{"formula": "Al2PSb", "sg": "R3m", "case": "-1.2% biaxial strain in the (0001) plane", "xc": "r2SCAN meta-GGA", "lattice constant a [Å]": 4.064, "lattice constant c [Å]": 20.39, "density [g/cm³]": 3.530, "mean distance to the nearest neighbour [Å]": 2.442, "shortest distance from Sb to its first shell of neighbours [Å]": 2.578, "longest distance from Sb to its first shell of neighbours [Å]": 2.660}
{"formula": "NbVF6", "sg": "I4/mmm, no. 139", "xc": "DFT (PBEsol)", "lattice constant a [Å]": 5.642, "lattice constant c [Å]": 7.915, "density [g/cm³]": 3.398, "mean distance to the nearest neighbour [Å]": 1.980}
{"formula": "MnRhPtAl", "sg": "F-43m, no. 216", "xc": "r2SCAN meta-GGA", "lattice constant a [Å]": 6.084, "density [g/cm³]": 11.20, "mean distance to the nearest neighbour [Å]": 2.635}
{"formula": "AgIn2NiBiSb", "sg": "C2, no. 5", "case": "under 4 GPa pressure", "xc": "r2SCAN meta-GGA", "lattice constant a [Å]": 5.544, "lattice constant b [Å]": 9.716, "lattice constant c [Å]": 5.368, "density [g/cm³]": 9.616, "mean distance to the nearest neighbour [Å]": 2.823, "shortest distance from In to its first shell of neighbours [Å]": 2.865}
{"formula": "GaBAs2", "sg": "R3m, no. 160", "case": "under 2.5 GPa pressure", "xc": "r2SCAN meta-GGA", "lattice constant a [Å]": 3.662, "lattice constant c [Å]": 18.28, "density [g/cm³]": 5.407, "mean distance to the nearest neighbour [Å]": 2.163, "shortest distance from B to its first shell of neighbours [Å]": 2.057, "longest distance from B to its first shell of neighbours [Å]": 2.209}
{"formula": "AlInGa2P3As", "sg": "Cm", "xc": "HSE06 hybrid DFT", "lattice constant a [Å]": 7.947, "lattice constant b [Å]": 7.958, "lattice constant c [Å]": 6.881, "density [g/cm³]": 4.190, "mean distance to the nearest neighbour [Å]": 2.400, "β of the conventional cell [°]": 125.1}
{"formula": "TiSi3C4", "sg": "P-4m2, no. 115", "case": "under 4 GPa pressure", "xc": "r2SCAN meta-GGA", "lattice constant a [Å]": 3.112, "lattice constant c [Å]": 8.939, "density [g/cm³]": 3.456, "mean distance to the nearest neighbour [Å]": 1.896, "shortest distance from Ti to its first shell of neighbours [Å]": 2.007, "longest distance from Ti to its first shell of neighbours [Å]": 2.007}
{"formula": "MgYIr2Ga2", "sg": "P-3m1, no. 164", "case": "biaxial ε∥ = +1%, (0001) plane", "xc": "r2SCAN meta-GGA", "lattice constant a [Å]": 4.359, "lattice constant c [Å]": 6.485, "density [g/cm³]": 9.913, "mean distance to the nearest neighbour [Å]": 2.667, "shortest distance from Ir to its first shell of neighbours [Å]": 2.528, "longest distance from Ir to its first shell of neighbours [Å]": 2.777}
{"formula": "Al3PSb2", "sg": "I-4m2, no. 119", "case": "biaxial ε∥ = -4.5%, (001) plane", "xc": "r2SCAN meta-GGA", "lattice constant a [Å]": 4.014, "lattice constant c [Å]": 18.56, "density [g/cm³]": 3.947, "mean distance to the nearest neighbour [Å]": 2.503, "shortest distance from Al to its first shell of neighbours [Å]": 2.405, "longest distance from Al to its first shell of neighbours [Å]": 2.606}
{"formula": "KTlSe3", "sg": "Cmc21", "xc": "r2SCAN meta-GGA", "lattice constant a [Å]": 7.614, "lattice constant b [Å]": 10.49, "lattice constant c [Å]": 7.596, "density [g/cm³]": 5.258, "mean distance to the nearest neighbour [Å]": 2.743, "mean distance from Tl to its 2 nearest neighbours [Å]": 3.231}
{"formula": "Sc4PSe3", "sg": "Pm-3m", "case": "-1% biaxial strain in the (111) plane", "xc": "r2SCAN meta-GGA", "lattice constant a [Å]": 5.399, "density [g/cm³]": 4.724, "mean distance to the nearest neighbour [Å]": 2.700, "shortest distance from Se to its first shell of neighbours [Å]": 2.700, "longest distance from Se to its first shell of neighbours [Å]": 2.700, "strain normal to the (111) plane [%]": 0.918}
{"formula": "MgTi4SnC2", "sg": "P-6m2, no. 187", "xc": "r2SCAN meta-GGA", "lattice constant a [Å]": 3.132, "lattice constant c [Å]": 14.31, "density [g/cm³]": 4.897, "mean distance to the nearest neighbour [Å]": 2.353}
{"formula": "CdInAlSe3Te", "sg": "P1", "xc": "r2SCAN meta-GGA", "lattice constant a [Å]": 5.887, "lattice constant b [Å]": 5.966, "lattice constant c [Å]": 7.098, "density [g/cm³]": 5.014, "mean distance to the nearest neighbour [Å]": 2.506, "shortest distance from Al to its first shell of neighbours [Å]": 2.406}
{"formula": "Sr2Pd3", "sg": "Immm, no. 71", "xc": "DFT (PBEsol)", "lattice constant a [Å]": 4.578, "lattice constant b [Å]": 5.526, "lattice constant c [Å]": 8.947, "density [g/cm³]": 7.256, "mean distance to the nearest neighbour [Å]": 2.834}
{"formula": "Mg2Ge3O8", "sg": "C2/m", "xc": "r2SCAN meta-GGA", "lattice constant a [Å]": 9.916, "lattice constant b [Å]": 5.691, "lattice constant c [Å]": 4.881, "density [g/cm³]": 4.876, "mean distance to the nearest neighbour [Å]": 1.891, "β of the conventional cell [°]": 102.7}
{"formula": "Ca2CuO3", "sg": "Immm, no. 71", "case": "uniaxial strain ∥ [001]: +1.5%", "measured": "Ca2CuO3 (Immm): a = 3.259, b = 3.779, c = 12.239 Å (diffraction, on the paper's own axes); unstrained Ca2CuO3 (Immm): density 4.28 g/cm³ (single crystal, directly measured density)", "xc": "r2SCAN meta-GGA", "lattice constant a [Å]": 3.239, "lattice constant b [Å]": 3.761, "lattice constant c [Å]": 12.28, "density [g/cm³]": 4.255, "mean distance to the nearest neighbour [Å]": 2.063, "shortest distance from O to its first shell of neighbours [Å]": 1.881}
{"formula": "ordered Sc0.75Al0.25N", "sg": "Cmmm, no. 65", "case": "biaxial ε∥ = -1.5%, (001) plane", "xc": "r2SCAN meta-GGA", "lattice constant a [Å]": 6.123, "lattice constant b [Å]": 8.718, "lattice constant c [Å]": 3.140, "density [g/cm³]": 4.317, "mean distance to the nearest neighbour [Å]": 2.157, "shortest distance from Sc to its first shell of neighbours [Å]": 2.181}
{"formula": "Al6Si5", "sg": "R-3c", "case": "-1.6% biaxial strain in the (0001) plane", "xc": "HSE06 hybrid DFT", "lattice constant a [Å]": 11.10, "lattice constant c [Å]": 11.57, "density [g/cm³]": 2.439, "mean distance to the nearest neighbour [Å]": 2.441, "shortest distance from Si to its first shell of neighbours [Å]": 2.366, "longest distance from Si to its first shell of neighbours [Å]": 2.581}
{"formula": "In3Al4P4As3", "sg": "R3m, no. 160", "xc": "HSE06 hybrid DFT", "lattice constant a [Å]": 4.059, "lattice constant c [Å]": 69.79, "density [g/cm³]": 4.007, "mean distance to the nearest neighbour [Å]": 2.448, "shortest distance from P to its first shell of neighbours [Å]": 2.359, "longest distance from P to its first shell of neighbours [Å]": 2.563}
{"formula": "Mg3Al2Se6", "sg": "R3, no. 146", "xc": "HSE06 hybrid DFT", "lattice constant a [Å]": 7.175, "lattice constant c [Å]": 19.70, "density [g/cm³]": 3.408, "mean distance to the nearest neighbour [Å]": 2.431, "mean distance from Mg to its 4 nearest neighbours [Å]": 2.567}
{"formula": "Au2BrI", "sg": "P-421m", "case": "at 1 GPa", "xc": "r²SCAN+D3(BJ)", "lattice constant a [Å]": 4.184, "lattice constant c [Å]": 13.02, "density [g/cm³]": 8.749, "mean distance to the nearest neighbour [Å]": 2.518, "shortest distance from Au to its first shell of neighbours [Å]": 2.487, "longest distance from Au to its first shell of neighbours [Å]": 2.613}
{"formula": "NiAu3", "sg": "P4/mmm, no. 123", "xc": "DFT (PBEsol)", "lattice constant a [Å]": 2.891, "lattice constant c [Å]": 7.332, "density [g/cm³]": 17.60, "mean distance to the nearest neighbour [Å]": 2.683}
{"formula": "InGa3Al2Sb6", "sg": "Cm, no. 8", "xc": "HSE06 hybrid DFT", "lattice constant a [Å]": 22.86, "lattice constant b [Å]": 4.395, "lattice constant c [Å]": 7.613, "density [g/cm³]": 5.104, "mean distance to the nearest neighbour [Å]": 2.671, "β of the conventional cell [°]": 109.4}
{"formula": "Ba5Ta4O15", "sg": "P-3m1", "case": "+1.6% uniaxial strain along [1-100]", "measured": "unstrained Ba5Ta4O15 (P-3m1): a = 5.789, c = 11.82 Å (298 K, powder X-ray diffraction)", "xc": "HSE06 hybrid DFT", "lattice constant a [Å]": 5.853, "lattice constant c [Å]": 11.81, "density [g/cm³]": 7.899, "mean distance to the nearest neighbour [Å]": 2.090, "shortest distance from Ta to its first shell of neighbours [Å]": 1.846, "longest distance from Ta to its first shell of neighbours [Å]": 2.097}